Simulation summary

[DFT-PBE] cubic LiCu (space group Pm-3m): electronic density of states near the Fermi level (within about 0.2 eV) = 0.301 states/eV per atom, stiffness matrix element C11 = 41.46 GPa, stiffness matrix element C12 = 51.22 GPa, stiffness matrix element C44 = 42.16 GPa
[PET-OMat-S (machine-learned potential)] trigonal Hg6S5Te (space group P3m1): stiffness matrix element C44 = 13.24 GPa
[DFT (r2SCAN)] rhombohedral Mg4Zn3O7 (space group R-3m), under biaxial strain of -1.2% in the (0001) plane: average volume per atom = 9 Å³/atom
[DFT (r2SCAN)] tetragonal Sn2Zn2Se3Te (space group P4/mmm): average volume per atom = 24 Å³/atom
[rev-vdW-DF2] β-SnS (space group Cmcm), +2.4% uniaxial strain along [001]: cell parameter a = 4.041 angstrom, cell parameter along the b axis = 11.48 angstrom, length of lattice vector c = 4.200 angstrom, volumetric mass density = 5.141 g/cm3, nearest-neighbor distance averaged over all atoms = 2.599 angstrom, minimum first-shell coordination distance d_min of S = 2.599 angstrom; vs experiment: unstrained SnS (orthorhombic, Pnma): density = 5.22 g/cm³ (298 K)
[PBEsol+U] anti-ReO3 Cu3N, uniaxial strain ∥ [001]: -3.6%: softest optical mode frequency at q = 0 (negative if unstable) = 89.55 cm^-1
[SevenNet-l3i5 (machine-learned potential)] wurtzite MgTe: average volume per atom = 35 Å³/atom; vs experiment: volume = 32.42 Å³/atom (diffraction)
[DFT-PBE] Sc3Al2N5 (space group R-3m): calculated band gap = 0.5 eV
[GFN1-xTB (tight binding)] monoclinic ordered Sn0.3Ge0.7 (space group Cm): average volume per atom = 27 Å³/atom
[DFT (r2SCAN)] hexagonal AlP (space group P-6m2): formation energy per atom = -0.1 eV atom⁻¹; vs experiment: AlP (F-43m): formation enthalpy = -39.8 kcal/mol (298 K)
[TPSS] tetragonal Fe2Co2PdNi (space group P4/mmm): calculated band gap = 0.0 eV
[DFT-PBEsol] tetragonal MoAs (space group I41md): K0 = 205 GPa
[DFT (LDA)] monoclinic Ti2Ni2GeSi (space group P21/m), under biaxial strain of +1% in the (010) plane: E_strained − E_unstrained = 2.391 meV/atom, average in-plane normal stress (+ tensile, − compressive) = 2.945 GPa
[PBE+D3(BJ)] Pt3SSe3Te2 (space group P3m1), +1.5% biaxial strain in the (0001) plane, other dimensions held: nearest-neighbor distance averaged over all atoms = 2.576 angstrom, minimum first-shell coordination distance d_min of Te = 2.635 angstrom, first-shell Te bond distance (max.) = 2.646 angstrom
[SevenNet-0 (machine-learned potential)] rhombohedral B4AlNAs4 (space group R3m): Voigt–Reuss–Hill shear modulus = 57.81 GPa, Young's modulus (Voigt–Reuss–Hill average) = 151.4 GPa, stiffness matrix element C11 = 233.8 GPa, stiffness matrix element C12 = 97.23 GPa, stiffness matrix element C13 = 78.77 GPa, stiffness matrix element C33 = 218.7 GPa
[DFT (LDA)] La2TiFeO6 (space group P4/mmm): magnetic moment per atom = 0.1 Bohr magnetons per atom
[DFT-PBEsol] rhombohedral Mn2OSe (space group R-3m): calculated band gap = 0.0 eV
[WC] Bi2S3, atomically thin sheet, biaxial strain ε∥ = -2%: calculated band gap = 1.2 eV
[rev-vdW-DF2] monoclinic Sn2OF2 (space group C2/m), under biaxial strain of +1% in the (001) plane (remark: doubtful: the k-points may have missed a band edge, or a crossing of bands): mh* (harmonic average over directions) = 1.047 m_e
[DFT (r2SCAN)] rhombohedral BiPFe2O6 (space group R3m), spin-unpolarized: calculated band gap = 0.0 eV
[DFT-PBEsol] L12 FeNi3 (space group Pm-3m), +2% biaxial strain in the (001) plane, other dimensions held: magnetic moment per atom = 1.2 Bohr magnetons per atom; vs experiment: unstrained FeNi3 (Pm-3m): saturation moment per atom = 1.183 μB (magnetic induction)
[DFT (r2SCAN)] In2NbSbO8 (space group Cm): softest optical mode frequency at q = 0 (negative if unstable) = 58.04 cm^-1, orientationally averaged electronic relative permittivity εr,∞ = 3.995, static refractive index n(0) averaged over directions = 1.999
[DFT-PBE] tetragonal Cs2LiInBr6 (space group I4/mmm): cell parameter a = 7.840 angstrom, length of lattice vector c = 11.08 angstrom, volumetric mass density = 4.228 g/cm3, nearest-neighbor distance averaged over all atoms = 2.972 angstrom
[MACE-MPA-0+D3(BJ) (machine-learned potential)] 2H-SnS2, under biaxial strain of -1.6% in the (0001) plane: E_strained − E_unstrained = 6.673 meV/atom, average in-plane normal stress (+ tensile, − compressive) = -3.089 GPa